Calculated properties

DFT-HSE06 gives KSn2Se2S2 [P1] an average volume per atom of 32.2 A^3/atom.
DFT-PBEsol gives Nb4AlC2As [P-6m2] an average volume per atom of 14.2 A^3/atom.
DFT-r2SCAN gives Mg2La2BiSbO [Cmcm] an average volume per atom of 24.0 A^3/atom.
PET-OMat-S (machine-learned potential) predicts that FeIr4Rh3 [C2/m] has an average volume per atom of 14.1 A^3/atom.
DFT-PBEsol predicts that RbCdInBr6 [P312] has an average volume per atom of 36.1 A^3/atom.
DFT-HSE06 predicts that GaSiSn2Bi2 [Pm] has an average volume per atom of 25.7 A^3/atom.
MACE-MPA-0 (machine-learned potential) predicts that Li3MgW2Pd18 [I4mm] has an average volume per atom of 15.2 A^3/atom.
PET-OMat-S (machine-learned potential) predicts that Mg3ZrPt2 [Pmc21] has an average volume per atom of 19.0 A^3/atom.
DFT-PBEsol gives La3LuNi4Sn2 [Amm2] an average volume per atom of 20.7 A^3/atom.
DFT-r2SCAN predicts that Fe6Al2GaB6 [C2/m] has an average volume per atom of 9.1 A^3/atom.
DFT-PBEsol gives InAl2As2Sb [I-4m2] an average volume per atom of 26.6 A^3/atom.
DFT-PBEsol gives SrZnO2 [R-3m] an average volume per atom of 18.4 A^3/atom. Experimentally, SrZnO2 (Pnma) has a volume of 13.90 Å³/atom (diffraction).
DFT-PBEsol gives TlCu3S2 [C2/m] an average volume per atom of 17.2 A^3/atom.
r2SCAN+rVV10 predicts that HfNiAuAl [P-3m1] has an average volume per atom of 16.1 A^3/atom.
DFT-r2SCAN gives Ti2AlN [P63/mmc] an average volume per atom of 13.1 A^3/atom.
SevenNet-l3i5 (machine-learned potential) predicts that Pb5SSe4 [Immm] has an average volume per atom of 29.5 A^3/atom.
DFT-PBEsol predicts that K3Na3Bi2 [P3m1] has an average volume per atom of 36.9 A^3/atom.
DFT-HSE06 gives chalcopyrite lithium aluminum ditelluride an average volume per atom of 30.0 A^3/atom.
MACE-MPA-0 (machine-learned potential) predicts that La3ScO6 [Amm2] has an average volume per atom of 16.0 A^3/atom.
DFT-r2SCAN gives In6PSb5 [Pmm2] an average volume per atom of 33.5 A^3/atom.
MACE-MPA-0 (machine-learned potential) predicts that TiCoCu2 [P4/mmm] has an average volume per atom of 12.4 A^3/atom.
GAM gives ZrNbTa2Ge2 [P4mm] an average volume per atom of 17.8 A^3/atom.
DFT-r2SCAN predicts that CsPb2F5 [I4/mmm] has an average volume per atom of 19.4 A^3/atom.
DFT (LDA) predicts that ordered In0.75Al0.25P0.5Sb0.25As0.25 [Cm] has an average volume per atom of 26.2 A^3/atom.
PET-MAD-S 1.6+D3(BJ) (machine-learned potential) gives Na3YCl6 [R-3] an average volume per atom of 25.8 A^3/atom. In experiments on Na3YCl6 (P21/c), the volume is 25.23 Å³/atom (293 K, diffraction).
MACE-MPA-0 (machine-learned potential) gives Mn2Fe3Ni3 [P4mm] an average volume per atom of 11.6 A^3/atom.
DFT-HSE06 predicts that YBiO3 [R-3] has an average volume per atom of 15.5 A^3/atom.
DFT-HSE06 gives ZrSi2 [P21/m] an average volume per atom of 16.5 A^3/atom. Experiment gives ZrSi2 (Cmcm) a volume of 16.79 Å³/atom (diffraction).
DFT-PBEsol predicts that YGe3 [Cmcm] has an average volume per atom of 20.0 A^3/atom.
r2SCAN+rVV10 predicts that Sc4Co2Cu [R-3m] has an average volume per atom of 17.1 A^3/atom.
DFT-r2SCAN gives Ti4Nb4Rh [I4/mmm] an average volume per atom of 16.8 A^3/atom.
DFT-r2SCAN gives Ti3NiS6 [R-3] an average volume per atom of 16.9 A^3/atom. When Ti3NiS6 (R-3) is measured, the volume is 16.95 Å³/atom (diffraction).